Formula & Symmetry & Case & Functional & Remark & Result & lab value \\
\hline
WMoP2As2 & Cm & - & r2SCAN & - & formation energy -0.29 eV per atom & - \\
tetragonal ScNbRuFe & P4mm & - & PBE & - & density of states within about 0.4 eV of the Fermi level 0.497 states/eV per atom; spin polarisation near the Fermi level 20.39 % & - \\
tetragonal ordered K0.5Na0.5Au & P4/mmm & - & LDA & - & formation energy -0.16 eV per atom & - \\
orthorhombic hafnium germanate & Cmmm & - & PBE & - & hole mass (harmonic mean over directions) 1.652 m_e & - \\
calcium chloride & - & free-standing 2D crystal, two layers, parallel, Cl over a deeper Cl & PBE+D3(BJ) & - & electron affinity 2.54 eV & - \\
rhombohedral CoPd2Ni2 & R3m & - & PBE & - & density of states within about 0.4 eV of the Fermi level 1.279 states/eV per atom; spin polarisation near the Fermi level -64.41 %; largest spin moment on one atom 1.917 μB & - \\
Mg6O4SeS & P-3m1 & 2 + 2 superlattice & PBEsol & - & density of states within about 0.4 eV of the Fermi level 0.044 states/eV per atom & - \\
V2CAs MAX phase & - & - & r2SCAN & - & density of states within about 0.4 eV of the Fermi level 0.532 states/eV per atom & - \\
orthorhombic ScVGe2 & Pmn21 & - & PET-OMAD-S (machine-learned potential) & - & volume 16.1 Å³ per atom & - \\
hexagonal LiMg & P-6m2 & 1 + 1 superlattice & PBEsol & - & calculated band gap 0.00 eV & - \\
NbOS & - & sheet & PBE & doubtful: it includes the strain energy of another functional's geometry & formation energy -1.61 eV per atom & - \\
indium monoselenide & - & free-standing 2D crystal, two layers, parallel, Se over a hollow & LDA & - & calculated band gap 0.88 eV & - \\
cubic strontium titanate & Pm-3m & - & r2SCAN & - & density 5.109 g/cm³; mean distance to the nearest neighbour 2.115 Å; lattice constant a 3.907 Å; mean distance from Sr to its 12 nearest neighbours 2.763 Å & density 5.1 g/cm³, a = 3.92 Å (perovskite, cubic perovskite cell) \\
orthorhombic germanium disulfide & Ibam & - & LDA & - & electron effective mass 0.52 electron masses & - \\
orthorhombic TiCoPtCu & Pmmm & - & PBEsol & - & density of states within about 0.4 eV of the Fermi level 0.343 states/eV per atom & - \\
BiSbSe3 & - & free-standing 2D crystal, two layers, turned 180°, Se over Se & HSE06+D3(BJ) & doubtful & ionization energy 5.69 eV & - \\
wurtzite indium nitride & - & - & HSEsol & - & calculated band gap 0.67 eV & band gap 0.67 eV \\
MoSeTe & - & free-standing 2D crystal, two layers, turned 180°, Te over a hollow & rev-vdW-DF2 & - & binding energy of the two layers 0.309 J/m² & - \\
tetragonal ordered In0.5Al0.5P & P-4m2 & - & HSE06@PBE & - & calculated band gap 2.26 eV & In0.5Al0.5P (zincblende random alloy, F-43m): smallest direct gap 2.6 eV (film, low-temperature optical absorption) \\
molybdenum ditelluride & - & free-standing 2D crystal & optB86b-vdW & - & electron affinity 3.95 eV & - \\
SbNbC2 & - & free-standing 2D crystal, two layers, turned 180°, Sb over Sb & PET-OMat-S+D3(BJ) (machine-learned potential) & - & binding energy of the two layers 0.640 J/m² & - \\
trigonal CdZn3SeSTe2 & P3m1 & 1 + 1 superlattice & LDA & doubtful & elastic constant C44 18.42 GPa; Poisson's ratio (Hill average) 0.353; longitudinal speed of sound in a polycrystal 3.863 km/s; transverse speed of sound in a polycrystal 1.843 km/s; elastic Debye temperature 211.3 K & - \\
tin disulfide & - & free-standing 2D crystal, two layers, turned 180°, S over Sn & revPBE+D3 & - & binding energy of the two layers 0.336 J/m² & - \\
trigonal CoRhNi2Cu2 & P3m1 & 2 + 2 superlattice & PBE & - & density of states within about 0.4 eV of the Fermi level 1.121 states/eV per atom; spin polarisation near the Fermi level -45.70 %; largest spin moment on one atom 1.682 μB & - \\